compound, symmetry, case, measured, functional, remark, result
Pd2Pt3, R-3m, -, -, PBE, -, mean atomic volume 15.4 Å³/atom
fcc iron, -, -, "Fe (fcc, Fm-3m): saturation moment per atom = 2.5 μB (film, metastable fcc, epitaxial, high-spin, lattice constant 3.65 A)", PBE, not the ground state, total magnetic moment per atom 1.01 μB per atom
LaAl7N8, P4/mmm, -, -, PBEsol, -, mean atomic volume 9.9 Å³/atom
tungsten ditelluride (WTe2), -, "two-dimensional (2D) nanosheet, uniaxial ε = -1.5% along the shortest lattice translation", -, SCAN, -, IP 4.80 eV
Pr2MgSnO6, P4/mmm, -, -, PBEsol, -, total magnetic moment per atom 0.40 μB per atom
Ag2Cu2Al, Immm, ε_biax = +2.4% in the (100) plane, -, r2SCAN, -, mean atomic volume 14.8 Å³/atom
θ-tantalum nitride, P-6m2, uniaxial strain ∥ [1-100]: +2.4%, unstrained TaN (P-6m2): volume = 10.78 Å³/atom (diffraction), PBEsol, -, mean atomic volume 10.8 Å³/atom
silica (SiO2), Ama2, -, "SiO2 (amorphous, fused silica): band gap = 8.9 eV", HSE06@PBE, -, calculated electronic band gap 7.58 eV
Mg4Ta2S9, P-3c1, -, -, HSE06@PBE, -, calculated electronic band gap 2.09 eV
Ta3RuC2, P63/mmc, -, -, MACE-MPA-0 (machine-learned potential), -, lowest optical-branch frequency at the BZ center (negative for an imaginary mode) 40.30 1/cm
TiGe, P63mc, constrained to the SnGe lattice, -, HSE06, -, calculated electronic band gap 1.06 eV
ordered AlP0.5Sb0.5, P3m1, -, -, PET-OMAD-S (machine-learned potential), -, "elastic stiffness constant C44 26.57 GPa; VRH Poisson's ratio 0.292; hardness (Vickers, empirical estimate) 4.573 GPa; vL (polycrystal) 5.418 km/s; transverse sound velocity vt of the polycrystalline aggregate 2.938 km/s; Debye temperature from elastic constants 336.2 K"
KThCuS3, Cmcm, -, -, r2SCAN, without LO-TO splitting, ω_max(Γ) 334 1/cm
InBN2, P3m1, -, -, PBEsol, -, electron effective mass m* 0.18 m0
WMoGe2Si2, Cm, +2.4% biaxial strain in the (010) plane, -, SCAN, -, mean density of states in a window of roughly ±0.2 eV centred on EF 0.139 states/eV per atom; energy relative to the unstrained structure 22.61 meV/atom; half-trace of the in-plane stress tensor (compression negative) 10.30 GPa
MgZn2, C2/c, -, -, PBE, -, mean density of states in a window of roughly ±0.2 eV centred on EF 0.254 states/eV per atom; relative energy vs. the P63/mmc polymorph 82.88 meV/atom
Na2CuF4, P21/c, uniaxial strain ∥ [010]: +3%, "Na2CuF4 (P21/c): a = 3.267 Å (single crystal, single-crystal X-ray diffraction, on the paper's own axes)", PBE, -, cell parameter a 3.331 Å; length of lattice vector b 9.709 Å; lattice constant c 5.673 Å; calculated density 3.363 g cm⁻³; average nearest-neighbor distance ⟨dNN⟩ 2.053 Å; minimum first-shell distance around Na 2.315 Å
Co5Ni2SiGe3, P-6m2, 6 GPa, -, PBEsol, -, relative volume change -2.773 %
CsCuS2, Cmcm, -, -, LDA, -, formation energy from the elements -0.67 eV per atom
MgZnSe2, R-3m, -, -, LDA, without LO-TO splitting, ω_max(Γ) 282 1/cm
Pb2SnTiO6, Pmm2, -, -, SevenNet-0 (machine-learned potential), without LO-TO splitting, ω_max(Γ) 682 1/cm
ordered TiS1.5Se0.5, -, two-dimensional (2D) nanosheet, -, PBE, -, calculated minimum direct energy gap 0.554 eV
SrCaHf2O6, P4/mmm, -, -, MACE-MPA-0+D3(BJ) (machine-learned potential), -, formation energy from the elements -3.55 eV per atom
tricalcium tungstate (Ca3WO6), R-3, ε_biax = +1% in the (0001) plane, -, r2SCAN, -, strain along the (0001) plane normal -1.072 %